DFT results

compound & symmetry & system & functional & remark & result & observed \\
\hline
BeCd2HgTe4 & I-42m & - & DFT-PBEsol & - & volume 30.7 Å³/atom & - \\
IrO2 & Pa-3 & As substituting for Ir, 1 in 16 & DFT-r2SCAN & - & density of states within about 0.4 eV of the Fermi level 0.547 states/eV per atom & - \\
intermetallic Ba4CaZn & P4/mmm & - & PET-OMat-S (machine-learned potential) & - & shear modulus (Hill average) 6.70 GPa; Young's modulus (Hill average) 16.70 GPa; elastic constant C11 23.51 GPa; elastic constant C12 2.08 GPa; elastic constant C13 7.65 GPa; elastic constant C33 16.58 GPa & - \\
intermetallic Y2AuAg3 & P4mm & (110)-oriented surface, 10.4 Å thick film & DFT-PBEsol & - & surface energy 1.08 J/m2 & - \\
ordered In0.5Al0.5S & Pnma & - & rVV10 & - & bulk modulus 24 GPa & - \\
tetragonal SrTiO3 & - & Rh_Sr defect, 1 of 8 replaced & DFT-HSE06 & - & lattice constant a 5.496 Å; lattice constant c 7.734 Å; mean distance from the doped site to its 12 nearest neighbours 2.734 Å; change in volume per atom -1.082 % & - \\
Pt2NiZn & I4/mmm & - & DFT-PBEsol & - & longitudinal speed of sound in a polycrystal 4.568 km/s; transverse speed of sound in a polycrystal 2.244 km/s; elastic Debye temperature 315.8 K & - \\
SnPt2S2Se4 & C2/m & two-dimensional crystal, 1L nanosheet & optB86b-vdW & doubtful: it includes the strain energy of another functional's geometry & formation energy -0.35 eV/atom & - \\
SnGe3S2Te2 & Pm & Pb_Ge defect (next to 1 S), 1 of 12 replaced & DFT-PBEsol & - & substitution energy -0.46 eV & - \\
intermetallic LaCu2Al3 & P6/mmm & V_La[0] defect, 72 atoms per supercell & DFT-r2SCAN & - & mean outward shift of the defect site's first shell of neighbours -0.058 Å; largest shift of a host atom 0.182 Å & - \\
intermetallic La3Pd & - & (100)-cut slab, around 7 angstroms thick, outermost lanthanum swapped out for yttrium & BEEF-vdW & - & density of states within about 0.2 eV of the Fermi level 1.279 states/eV per atom & - \\
ordered Mo0.25W0.75Rh2 & Cm & - & WC & doubtful: it includes the strain energy of another functional's geometry & energy of mixing from MoRh2 and WRh2 in the Cmcm structure -0.582 meV/atom & - \\
La4BiAsSe2 & P2/m & Bi_i[0] defect, 32 atoms per supercell & DFT-HSE06 & - & density of states within about 0.4 eV of the Fermi level 0.354 states/eV per atom & - \\
Cd4Te2SSe & Cm & - & r²SCANh & doubtful: it includes the strain energy of another functional's geometry & energy of mixing from Cd4S3Se and Cd4Te3Se in the Cm structure 20.35 meV/atom & - \\
Bi2In2Sb2Te9 & C2/m & sheet, 2 layers & HSE12s & - & theoretical band gap 0.52 eV & - \\
Ga8P7As & P1 & neutral Ga vacancy (site 2 of 8), 32-atom cell & DFT-PBEsol & doubtful & net spin moment of the cell 0.164 μB; largest spin moment on one atom 0.034 μB & - \\
copper zirconium phosphide CuZrP2 & P4/nmm & (100)-oriented surface, 3.6 Å thick film & DFT-HSE06 & doubtful & density of states within about 0.2 eV of the Fermi level 0.381 states/eV per atom & - \\
Mg2Cd3STe4 & Cm & (010)-oriented surface, 4.5 Å thick film & WC & doubtful: it includes the strain energy of another functional's geometry & surface energy 0.34 J/m2 & - \\
In2Ga4As5Sb & Pm & Sn_Ga defect (site 1 of 4), 1 of 8 replaced & r²SCAN+rVV10 & doubtful: it includes the strain energy of another functional's geometry & substitution energy 1.01 eV & - \\
intermetallic GdAg2 & I4/mmm & (001)-oriented surface, 13.9 Å thick film & DFT-r2SCAN & - & work function 4.30 eV & - \\
francium sodium iodide Fr2Na3I5 & C2/m & (010)-oriented surface, 7.4 Å thick film & DFT-HSE06 & - & theoretical smallest direct gap 3.668 eV & - \\
SiN2 & Pa-3 & (110)-oriented surface, 7.9 Å thick film & DFT-HSE06 & - & surface energy 4.84 J/m2 & - \\
calcium vanadium oxide CaV2O6 & C2/m & Ti_V defect, 1 of 6 replaced & DFT-PBEsol & - & substitution energy 0.82 eV & - \\
GaAlSb2 & I-42d & (110) surface, 17.4 Å film & HISS+SOC & - & ionization energy 5.09 eV & - \\
monoclinic ZnMoO4 & - & (001)-oriented surface, 4.9 Å thick film & DFT-r2SCAN & - & ionization energy 8.14 eV & - \\
CaC2N2S2 & C2/c & Y substituting for Ca, 25% Y & DFT-HSE06 & doubtful & net spin moment of the cell 0.000 μB; largest spin moment on one atom 0.000 μB & - \\
cadmium mercury zinc telluride CdHgZnTe3 & P3m1 & (11-20)-oriented surface, 4.5 Å thick film & HSE06@PBE & - & theoretical smallest direct gap 2.488 eV & - \\
intermetallic IrCu3 & R-3m & (11-20)-oriented surface, 6.5 Å thick film & DFT-r2SCAN & - & surface energy 2.15 J/m2 & - \\
intermetallic TaCoNiAl & F-43m & (110)-oriented surface, 8.3 Å thick film & DFT-r2SCAN & - & work function 4.52 eV & - \\
Bi3SbS6 & Cmc2_1 & (100)-oriented surface, 10.9 Å thick film & DFT-PBEsol & doubtful: the cells may differ in a second way, such as a distortion that only some of them made, so their differences needn't come from the stated change & ionization energy 5.17 eV & - \\
cesium magnesium bromide Cs2MgBr4 & I4/mmm & - & SCAN+rVV10 & - & mean electron effective mass 0.37 m_e & - \\
chalcopyrite CdSiP2 & - & Ru_Cd defect, 1 of 8 replaced & DFT-HSE06 & doubtful & theoretical widest gap near the Fermi level 0.483 eV & undoped CdSiP2 (I-42d): band gap 2.2 eV \\